Simulation summary

[DFT (PBEsol)] Sc2PAs in P63/mmc: bulk modulus B = 98 GPa
[PBEsol+DMFT] Ti3Se4 in C2/m, +1.5% uniaxial deformation along [001]: maximum long-time d-shell magnetic moment in the paramagnetic phase = 0.441 μ_B, largest instantaneous d-shell magnetic moment = 1.597 μ_B, m*/m_band = 1.356
[r2SCAN meta-GGA] Cu2HgSnSTe3 in Cm: shortest Hg–neighbor distance in the first coordination shell = 2.672 Å, longest Hg bond length in the first coordination shell = 2.838 Å
[DFT (PBEsol)] Ta7VC4 in Pm: calculated band gap Eg = 0.00 eV
[r²SCAN+rVV10] α-KrF2 in I4/mmm, at 1 GPa (remark: doubtful): direction-averaged hole mass mh (harmonic mean) = 2.640 mₑ
[CHGNet 0.3.0 (machine-learned potential)] Mn2MoN in R3m: mean atomic volume = 11.1 A^3/atom
[vdW-DF-cx] La2NiZnO6 in C2/m: mean atomic volume = 11.5 A^3/atom
[BEEF-vdW] TaMoSSe3 in P3m1: electronic DOS in a window of about ±0.2 eV centered on the Fermi energy = 0.482 states/eV per atom
[r2SCAN meta-GGA] Y2Mn3OsSi4 in P-4m2: total magnetic moment per atom = 0.70 μB/atom
[MACE-MPA-0 (machine-learned potential)] perovskite TlMnF3, +2% uniaxial deformation along [001]: mean atomic volume = 16.3 A^3/atom
[DFT-LDA] Ti2SiGe in C2/m, +1% biaxial strain parallel to (100): electronic DOS in a window of about ±0.2 eV centered on the Fermi energy = 0.578 states/eV per atom
[MACE-MPA-0 (machine-learned potential)] WNiP in P-62m, uniaxial [0001] strain of -3.6%, laterally clamped: ΔE vs. the undeformed cell = 17.90 meV/atom, σ (uniaxial, tension positive) = -14.41 GPa
[PET-MAD-S 1.6+D3(BJ) (machine-learned potential)] Mg4ZnHgAs4 in P3m1, -3% uniaxial deformation along [0001]: ΔE vs. the undeformed cell = 5.617 meV/atom, σ (uniaxial, tension positive) = -2.925 GPa
[HSE06 hybrid DFT] Ca2TiO3F2 in P4/nmm: calculated direct band gap = 4.814 eV, direction-averaged hole mass mh (harmonic mean) = 1.342 mₑ
[r²SCAN+D3(BJ)] PtSSe in P3m1, -1% uniaxial deformation along [11-20]: ΔE vs. the undeformed cell = 0.897 meV/atom, σ (uniaxial, tension positive) = -1.440 GPa
[HSE06+D3] tetragonal CHN, external pressure of 4 GPa: average electron effective mass = 1.21 mₑ
[optB88-vdW] C2H4Sb4 in P21/c, -1% biaxial strain parallel to (010): electronic DOS in a window of about ±0.4 eV centered on the Fermi energy = 0.148 states/eV per atom
[r2SCAN meta-GGA] HgIn2S4 in I-4: direction-averaged hole mass mh (harmonic mean) = 0.428 mₑ
[r²SCAN+SOC] FePd2Cu in I4/mmm, spins parallel: total magnetic moment per atom = 0.96 μB/atom
[vdW-DF3-opt1] W2MoReSe8 in Imm2: electronic DOS in a window of about ±0.4 eV centered on the Fermi energy = 0.232 states/eV per atom
[PET-MAD-S 1.6+D3(BJ) (machine-learned potential)] C28H30O2S2 in P-1 (remark: without LO-TO splitting): highest phonon wavenumber at q = 0 (without LO–TO splitting) = 3172 1/cm
[DFT (PBEsol)] RbYS2 in R-3m, +3.6% shear strain between [11-20] and [0001]: calculated band gap Eg = 2.14 eV; vs lab value: RbYS2 (R-3m): band gap 4.04 eV (doped, band edge in photoluminescence excitation)
[HSE06 hybrid DFT] SrSbAsO6 in P312, [1-100]–[0001] shear strain: +3%: optical absorption threshold at 10 per micron = 5.900 eV, reflectance (589 nm) = 7.962 %, refractive index n (λ = 589 nm) = 1.786, optical extinction coefficient at a wavelength of 589 nm = 0.000, refractive index n (λ = 193 nm) = 2.150, optical extinction coefficient at a wavelength of 193 nm = 0.306
[DFT (PBEsol)] Sr2YBiO2Te3 in Cm, -1.2% biaxial strain parallel to (001): average electron effective mass = 0.56 mₑ